RbHgBiBr6 (P312); HSE06; computed smallest direct gap: 3.631 eV
Sn2TeS6 (P-31m), free-standing 2D crystal, N = 2 layers; HSE12s; computed smallest direct gap: 2.236 eV
KHO (P21/c), (010) surface, 9.8 Å film; HSEsol; computed smallest direct gap: 4.375 eV
HgZn2S3 (Cmc21); HSE12; computed smallest direct gap: 2.164 eV
SnZnO2(001) slab (P-1), slab thickness = 13.3 Å; HISS; computed smallest direct gap: 2.803 eV
Pb3S2Se (Immm); HISS; computed smallest direct gap: 0.971 eV
Zn4STe3(100) slab (I-42m), slab thickness = 14.7 Å; HSE06; computed smallest direct gap: 1.724 eV
CdHg2S3(100) slab (Imm2), slab thickness = 8.3 Å; HSE06; computed smallest direct gap: 1.829 eV
Cs2BaCd2Se4(010) slab (C2/m), slab thickness = 8.9 Å; HSE06; computed smallest direct gap: 1.963 eV
BaCa2Br6(11-20) slab (P-31m), slab thickness = 7.4 Å; HSEsol; computed smallest direct gap: 5.503 eV
Li4BaAs2 (R-3m); LAK; computed smallest direct gap: 1.836 eV
CsBF4 (cesium tetrafluoroborate) (Pnma), (010) face, slab thickness = 8.7 Å; r²SCAN+D3(BJ)-ATM+SOC; computed smallest direct gap: 7.918 eV
CsMgTlCl6(11-20) slab (P312), slab thickness = 6.6 Å; HISS+SOC; computed smallest direct gap: 3.939 eV
Sb2AsS2 (C2/m), free-standing 2D crystal, N = 3 layers; HSE06+D3; computed smallest direct gap: 1.246 eV
NaO2Br(010) slab (P21/c), slab thickness = 11.3 Å; HSE06; computed smallest direct gap: 3.724 eV
In2Ga2PSb3(11-20) slab (P3m1), slab thickness = 10.8 Å; HSE06; computed smallest direct gap: 1.356 eV
In2Ga3Sb5(100) slab (I-4m2), slab thickness = 6.7 Å; r²SCAN+rVV10; computed smallest direct gap: 0.327 eV [observed: bulk Ga0.6In0.4Sb (alloy, F-43m): band gap = 0.4 eV (polycrystal, 300 K, electrical and optical)]
Cs2GeBr6 (Fm-3m), (110) surface, 15.1 Å film; HSE06; computed smallest direct gap: 2.232 eV
Al5P3As2(010) slab (Cm), slab thickness = 7.8 Å; r²SCAN+D3(BJ); computed smallest direct gap: 1.804 eV
Ag2CdP2S6 (C2/c), free-standing 2D crystal, N = 2 layers; HSE06+D3; computed smallest direct gap: 3.076 eV [observed: bulk Ag2CdP2S6 (C2/c): band gap = 2.49 eV (298 K, diffuse reflectance)]
Li2HfCl6 (lithium hafnium chloride) (R-3), free-standing 2D crystal, N = 3 layers; r²SCAN+D3(BJ); computed smallest direct gap: 4.766 eV
In4GaAsSb4(100) slab (I-4m2), slab thickness = 4.5 Å; vdW-DF-cx; computed smallest direct gap: 0.887 eV
Ga3B2P3Sb2(11-20) slab (R3m), slab thickness = 5.6 Å; HSE06; computed smallest direct gap: 0.827 eV
TaWReS6 (Cm), sheet, 2 layers; r²SCAN+D3(BJ); computed smallest direct gap: 1.387 eV